Crystal & Symmetry & Case & measured & Functional & Remark & Result \\
\hline
Au & - & thin (111)-oriented layer, about 12 Å thick & - & GGA-PBE & - & E_vac − EF 5.18 eV \\
AsO5V & Pmn21, orthorhombic & - & - & MACE-MPA-0+D3(BJ) (machine-learned potential) & without LO-TO splitting & top zone-centre optical mode 1042 1/cm \\
AlCo & P213, cubic & - & - & r²SCAN & - & DOS within ~0.4 eV of EF 0.730 states/eV per atom \\
AsBeK4P(11-20) & R3m, rhombohedral & 5.7 Å film & - & LDA & doubtful: it includes the strain energy of another functional's geometry & surface formation energy 0.33 J/m2 \\
O7Si2SnZn & C2, monoclinic & Sb_{Si} defect, 1 in 6 & - & HSE06+D3(BJ) & doubtful & total magnetization of the cell 1 μB \\
S3SeSn2 & Ima2, orthorhombic & As_{Se} defect, 1 in 4 & - & PET-OMat-S (machine-learned potential) & - & energy of substitution 1.43 eV \\
Sc2Nb2AuAg & Cm & (010) surface, 7.6 Å film & - & GGA-PBE & - & calculated E_gap 0.00 eV \\
YB2 & - & (11-20) film, about 12 Å thick, with Hf for the outermost Y & - & PBE+rVV10L & - & calculated E_gap 0.00 eV \\
AlInN4Sc2 & P3m1, trigonal & - & - & PET-OMAD-S+D3(BJ) (machine-learned potential) & - & E_f -1.26 eV/atom \\
SnSi2O6 & C2 & neutral Sn vacancy, 36-atom cell, from the pure elements & - & PW91 & doubtful: it includes the strain energy of another functional's geometry & E_form 11.51 eV \\
NbS3TeW & P3m1, trigonal & V_{W}^{0} defect, under +0.8% of biaxial strain in the (0001) plane (on the ordered crystal's own axes), 24-atom cell, from the pure elements & - & rev-vdW-DF2 & - & E_form 3.05 eV \\
PbZrS2F2 & P4mm & sheet, 2 layers & - & r²SCAN & doubtful & E_vac − EF 7.05 eV \\
Pt2SSe5Sn & Cm, monoclinic & two-dimensional crystal, 2 layers & - & PBE+D3(BJ) & - & avg. NN distance rNN 2.505 Å; thickness d from the bottommost to the topmost atom 8.508 Å; mean layer spacing 5.386 Å \\
vacancy-ordered double perovskite Cs2SnCl6 & Fm-3m & (110) surface, 14.6 Å film & - & GGA-PBEsol & - & valence band maximum below the vacuum level 7.17 eV \\
Bi3Sb(010) & Cm, monoclinic & 9.1 Å film & - & GGA-PBE & - & surface formation energy 0.28 J/m2 \\
Te2Ti(001) & Fd-3m, cubic & 5.4 Å film & Te2Ti (1T-CdI2 type, P-3m1): work function 5.5 eV ((001) face, very-low-energy electron diffraction) & GGA-PBEsol & - & E_vac − EF 4.90 eV \\
O2Si(010) & Pna21, orthorhombic & 14.2 Å film & - & GGA-PBE & - & avg. NN distance rNN 1.618 Å; film thickness (nucleus to nucleus) 13.28 Å; shortest interatomic contact 1.533 Å \\
NaLiCl2 & R-3m & (11-20) surface, 9.4 Å film & - & GGA-PBEsol & - & conduction band minimum below the vacuum level 1.70 eV \\
bcc In(001) & - & 17.2 Å film & In (phase not stated): mean surface energy 0.674 J/m² (high temperature, printed temperature unit doubtful) & GGA-PBEsol & doubtful: it includes the strain energy of another functional's geometry & surface formation energy 0.52 J/m2 \\
AlBN2 & P-4m2, tetragonal & Pb_{Al} defect, 1 in 8 & - & r²SCAN & - & total magnetization of the cell 1 μB; highest spin magnetic moment among all atomic sites 0.156 μB \\
AgCl6CsInK & F-43m, cubic & - & - & GGA-PBEsol & doubtful & hole effective mass mh* harmonically averaged over directions 0.603 mₑ \\
As3Ga4P & P-43m, cubic & - & - & WC & - & ΔE_mix vs. F-43m GaP and F-43m GaAs 5.154 meV per atom \\
MoSeTe & P-3m1 & sheet, 3 layers & - & vdW-DF-cx & doubtful & valence band maximum below the vacuum level 5.01 eV \\
V3GeN & Cmcm & - & - & r²SCAN & - & lattice parameter a 3.025 Å; cell parameter along the b axis 10.05 Å; c-axis lattice parameter 7.719 Å \\
GeN4Si2(010) & P21/m, monoclinic & 6.0 Å film & - & GGA-PBE & - & conduction band minimum below the vacuum level 4.61 eV \\
MnAs2O6 & P-31m & - & - & GGA-PBEsol & - & highest spin magnetic moment among all atomic sites 4.175 μB \\
MnFe2Ge & R-3m & neutral Mn vacancy, 32-atom cell, from the pure elements & - & PET-OMat-S (machine-learned potential) & - & E_form 1.69 eV \\
O3PbTi & P-1, triclinic & Sb_{Pb} defect, 1 in 8 & - & GGA-PBE & doubtful & energy of substitution 0.97 eV \\
N2TaW & Pmm2, orthorhombic & under +1% of biaxial strain in the (010) plane ({11-20} on the underlying hexagonal axes) & - & LDA & - & DOS within ~0.4 eV of EF 0.403 states/eV per atom \\
SeSnTe & - & As_{Se} defect in a sheet, 25% As & - & PW91 & doubtful & E_vac − EF 5.01 eV \\
rock-salt YAs & Fm-3m & (001) surface, 23.0 Å film & - & WC & doubtful: it includes the strain energy of another functional's geometry & surface formation energy 0.80 J/m2 \\
Ge3Si5 & R3m, rhombohedral & As_{Ge} defect (site 3 of 3), 1 in 12 & - & PET-MAD-S 1.6 (machine-learned potential) & - & energy of substitution 0.20 eV \\